Simulation summary

Crystal & Space group & Functional & Remark & Formation energy [eV per atom] & expt. \\
\hline
Ga$_{4}$Al$_{3}$N$_{3}$As$_{4}$ & No. 160 & PET-MAD-S 1.6 (machine-learned potential) & - & -0.35 & - \\
SnTi3S8 & P-4 & BLYP & doubtful: it relaxed to a cell whose proportions differ from the given one's by over 8% & -1.00 & - \\
α-GaAsO$_{4}$ & - & SevenNet-l3i5 (machine-learned potential) & - & -1.47 & formation enthalpy -240.6 kcal/mol (298 K) \\
Al$_{3}$As$_{2}$Bi & No. 156 & DFT-LDA & - & -0.23 & - \\
GaNbO$_{4}$ & No. 115 & DFT (PBEsol) & - & -2.31 & - \\
CePdBi & No. 216 & SevenNet-l3i5 (machine-learned potential) & - & -0.85 & - \\
In2AuSb3 & P-3m1 & vdW-DF-C09 & doubtful: it includes the strain energy of another functional's geometry & 0.03 & - \\
SrTiO$_{3}$ & No. 127 & SevenNet-l3i5 (machine-learned potential) & - & -3.14 & SrTiO3 (Pm-3m): formation enthalpy -398.9 kcal/mol \\
Ba$_{3}$Zr$_{2}$O$_{7}$ & No. 139 & r2SCAN+rVV10 & - & -3.54 & - \\
Cs2 F6 Th1 & P6̄2m & DFT (PBEsol) & - & -3.60 & - \\
Mn$_{3}$Si & No. 221 & PET-OMat-S (machine-learned potential) & - & -0.31 & Mn3Si (Fm-3m): formation enthalpy -137 kJ/mol, or -0.356 eV/atom (298 K) \\
TiMoS3 & P21/m & r2SCAN meta-GGA & doubtful: it includes the strain energy of another functional's geometry & -1.25 & - \\
LaAlO$_{3}$ & No. 156 & DFT (PBE) & - & -2.77 & LaAlO3 (perovskite, R-3c): formation enthalpy -1801.6 kJ/mol (298 K) \\
MoSi$_{3}$C$_{4}$ & No. 156 & PET-MAD-S 1.6 (machine-learned potential) & - & -0.05 & - \\
LiAuCuIn & No. 216 & PET-OMat-S (machine-learned potential) & - & -0.29 & - \\
PdS2 & Pbca & PBE+D3(BJ) & - & -0.37 & formation enthalpy -81 kJ/mol (298 K, thermochemical tables) \\
Ge11C & P3m1 & DFT (PBEsol) & - & 0.23 & - \\
Na2PbGeS4 & C2/m & PET-OMat-S (machine-learned potential) & - & -0.59 & - \\
TiNbFe4 & F-43m & SevenNet-0 (machine-learned potential) & - & -0.28 & - \\
In$_{4}$S$_{3}$Te$_{3}$ & No. 12 & PBE+D3(BJ) & - & -0.37 & - \\
LiLu4GaS8 & F-43m & DFT (PBEsol) & - & -1.73 & - \\
Fe$_{2}$NiB$_{3}$ & No. 63 & MACE-MPA-0 (machine-learned potential) & - & -0.31 & - \\
V$_{3}$In$_{9}$Si & No. 194 & DFT (PBE) & - & 0.07 & - \\
inverse perovskite Ca$_{3}$SnO & - & DFT (PBEsol) & - & -1.71 & - \\